compound & symmetry & system & theory & volume [Å³/atom] & observed \\
\hline
Sr4LaMn5O13 & Pm, no. 6 & - & PBE+U & 13.1 & - \\
PdAuSn4Sb4 & C222, no. 21 & +2.4% uniaxial deformation along [010] & PBEsol & 25.0 & - \\
Pb2RuNbO6 & I4/m, no. 87 & - & PBEsol & 12.6 & - \\
NaCl-type YAs & - & - & TPSS & 24.6 & volume = 24.21 Å³/atom (diffraction) \\